First-principles data

Crystal, Space group, Case, observed, Method, Remark, Result
trigonal Zr2Ni4GaSb, P-3m1, -, -, MACE-MPA-0 (machine-learned potential), -, elastic stiffness constant C44 73.25 GPa; isotropic Poisson ratio (VRH) 0.300; polycrystalline longitudinal elastic wave velocity v_l 5.537 km s⁻¹; transverse sound velocity v_t of the polycrystalline aggregate 2.962 km s⁻¹; θ_D^el 396.1 K
tetragonal LaCr2Ga2, I4/mmm, -, -, r²SCAN, -, density of states within about 0.2 eV of the Fermi energy 0.782 states/eV per atom; highest spin moment of any atom 3.503 μ_B
cubic ordered Sr0.75Ca0.25Se, Pm-3m, -, -, CHGNet 0.3.0 (machine-learned potential), -, cell volume per atom 30.4 Å3/atom
cubic Nb3W5, Im-3m, -, -, AM05, -, calculated bandgap energy 0.00 eV
cubic Mo4Au3O12, Im-3, +2% (001) biaxial strain, -, PET-OMat-S (machine-learned potential), -, cell volume per atom 12.8 Å3/atom
LiAl2TaO6, R-3, -, -, HSE, -, cell volume per atom 10.1 Å3/atom
magnetite (Fe3O4), Fd-3m, -, "volume 10.58 Å³/atom (293 K, diffraction)", r²SCAN, -, cell volume per atom 10.4 Å3/atom
CeCoGeH, P4/nmm, "-2.4% biaxial strain in the (110) plane, other dimensions held", -, GGA-PBEsol, -, calculated bandgap energy 0.00 eV
HNiO2, Pmn21, -, -, HSE, -, density of states within about 0.2 eV of the Fermi energy 0.111 states/eV per atom
cubic SnSe, Pm-3m, lattice parameters set to PbSe values, -, WC, -, density of states within about 0.2 eV of the Fermi energy 0.512 states/eV per atom; average Fermi velocity 6.459 10⁵ m/s
tetragonal ordered Mg0.5Cd0.5CoNiIn, P-4m2, external pressure of 2 GPa, -, GGA-PBEsol, -, net magnetization 0.11 Bohr magnetons per atom
rhombohedral Sn4SO7, R3, -, -, GGA-PBEsol, -, cell volume per atom 12.0 Å3/atom
hexagonal NbWMo2Co12, P-6m2, -, -, GGA-PBEsol, -, cell volume per atom 11.2 Å3/atom
rhombohedral V3Cr3Ge2, R32, +1.6% (0001) biaxial strain, -, optB88-vdW, -, density of states within about 0.2 eV of the Fermi energy 0.536 states/eV per atom
cubic Ta7Co, Pm-3, -, -, HSE, -, cell volume per atom 17.2 Å3/atom
hexagonal Hf3IrAu2Al3, P-62m, external pressure of 12 GPa, -, r²SCAN, -, cell volume per atom 16.6 Å3/atom
orthorhombic AlMo5, Cmmm, -, -, HISS, -, cell volume per atom 15.2 Å3/atom
cubic ordered TiRhSb0.75As0.25, P-43m, -, -, DD-PBE0, -, energy at which optical absorption first reaches 10 per micrometre 2.054 eV; reflectance (589 nm) 54.13 %; index of refraction at 589 nm 6.479; imaginary part of the refractive index at 589 nm 0.751; index of refraction at 193 nm 1.742; imaginary part of the refractive index at 193 nm 2.411
tetragonal NbTaGe, P4/nmm, -, -, r²SCAN, -, crystallographic density D_x 11.13 g/cm3; average nearest-neighbor distance ⟨d_NN⟩ 2.658 angstrom; lattice parameter a 3.775 angstrom; cell length c 7.250 angstrom; Nb-site bond length averaged over the 5 nearest neighbours 2.718 angstrom
triclinic C15H10O2, P-1, -, -, r2SCAN+D3(BJ), -, minimum optical phonon frequency ω_min at the Γ point (imaginary modes negative) 37.07 cm-1
trigonal Hf3Ti3CN2, P31m, -, -, PBEsol+DMFT, -, long-time d-shell moment in the paramagnet (maximum over sites) 0.148 μ_B; largest instantaneous d-shell magnetic moment 1.544 μ_B; QP mass enhancement 1.104
hexagonal AlPO4, P6_422, "ε_biax = +2% in the (0001) plane, all other strains zero", -, GGA-PBEsol, -, electron effective mass m* 0.53 m₀
triclinic C6H6AlIO2, P-1, -, -, r2SCAN+D3(BJ), doubtful, harmonic average of the effective mass of holes over crystal directions 2.592 m₀
orthorhombic ordered Ta2.5Nb0.5CAs, Amm2, -, -, GGA-PBEsol, doubtful, density of states within about 0.2 eV of the Fermi energy 0.484 states/eV per atom